With PET-MAD-S 1.6 (machine-learned potential), we obtain for polar orthorhombic HfO2 (space group Pca21) (+2% biaxial strain in the (001) plane) a volume of 11 Å³ per atom. In the lab, unstrained HfO2 (P21/c) shows a volume of 11.53 Å³/atom (diffraction).

Calculations on NiRu3 (space group Pmmm) with PET-OMat-S (machine-learned potential) yield a volume of 13 Å³ per atom.

Calculations on NbVO4 (space group I-4m2) with GGA-PBE yield a net magnetization of 0.3 μB per atom.

With r²SCAN, we obtain for rutile-type IrO2 a volume of 11 Å³ per atom. As measured, IrO2 (P42/mnm) has a volume of 10.68 Å³/atom (diffraction).

Calculations on Li2SbBiO6 (space group R3) with PET-OMAD-S+D3(BJ) (machine-learned potential) yield a minimum optical phonon frequency ω_min at the Γ point (imaginary modes negative) of 109.8 1/cm.

Calculations on ordered HfSi0.5Ge0.5 (space group Pmmm) with DFT-LDA yield a minimum optical phonon frequency ω_min at the Γ point (imaginary modes negative) of 70.47 1/cm.

With WC, we obtain for CSi3O8 (space group C2/m) an orientationally averaged effective hole mass (harmonic average) of 1.563 m₀.

With PBEsol+U, we obtain for CrLiAsCl (space group P3m1) (remark: without LO-TO splitting) an ω_max(Γ) of 326 1/cm.